Calculated properties

| Crystal | Symmetry | System | Method | Cell volume per atom [A^3/atom] | lab value |
|---|---|---|---|---|---|
| trigonal GST | - | biaxially strained by -0.8% in the (0001) plane | rVV10 | 31.4 | - |
| SnGeN2 | I-42d | - | r2SCAN | 14.5 | - |
| copper dialuminide (CuAl2) | #139 | - | r2SCAN | 14.2 | CuAl2 (I4/mcm): volume = 14.96 Å³/atom (diffraction) |
| HfTiO4 | C2/m | +3% uniaxial strain along [010] | PBEsol | 12.7 | - |
| Cu2In3Sn | #38 | under 3 GPa pressure | PBEsol | 19.4 | - |
| Sn3As4 | P-43m | - | PET-OMat-S (machine-learned potential) | 29.1 | - |
| SnSi4C5 | #160 | - | SevenNet-l3i5 (machine-learned potential) | 11.6 | - |
| Ge2SeTe | R-3m | - | PET-OMAD-S (machine-learned potential) | 23.6 | - |
| Zr3AlN | #63 | - | PBE | 17.6 | - |
| Ir3Pt | Pm-3m | - | MACE-MPA-0 (machine-learned potential) | 14.6 | - |
| MnFe4Co3 | #35 | biaxially strained by -1.5% in the (001) plane | MACE-MPA-0 (machine-learned potential) | 11.3 | - |
| BaMg2Sb2 | Cmc21 | - | PET-OMat-S (machine-learned potential) | 31.6 | BaMg2Sb2 (P-3m1): volume = 31.92 Å³/atom (diffraction) |
| Li2CuW2O8 | #2 | +1.5% strain applied along the [100] axis | PET-OMat-S (machine-learned potential) | 11.5 | unstrained Li2CuW2O8 (P-1): volume = 10.64 Å³/atom (diffraction) |
| Fe2CoNi | #10 | biaxially strained by -2.4% in the (100) plane | EAM (force field) | 11.0 | - |
| Sn6S5Se | #38 | under 0.5 GPa pressure | optB88-vdW | 25.7 | - |
| PdNi2 | #71 | opposite spins on successive (110) layers | PBE | 12.4 | - |
| Pd3Cu3Sn2 | #166 | - | PET-OMat-S (machine-learned potential) | 15.7 | - |
| AlBP2 | #164 | - | PBE+D3(BJ) | 15.0 | - |
| Ba2PbZr3O9 | #123 | under 10 GPa pressure | PBEsol | 13.7 | - |
| SnSiO4 | #9 | -1.5% strain applied along the [100] axis | SevenNet-0 (machine-learned potential) | 22.0 | - |
| Ta2Nb2CN3 | P3m1 | - | MACE-MPA-0 (machine-learned potential) | 11.0 | - |
| KF | Fm-3m | at 8 GPa | PET-MAD-S 1.6 (machine-learned potential) | 16.1 | KF (Fm-3m) at ambient pressure: volume = 19.11 Å³/atom (diffraction) |
| Sc3AlN4 | #8 | - | r2SCAN | 12.6 | - |
| Co2Ag | #164 | - | EAM (force field) | 13.4 | - |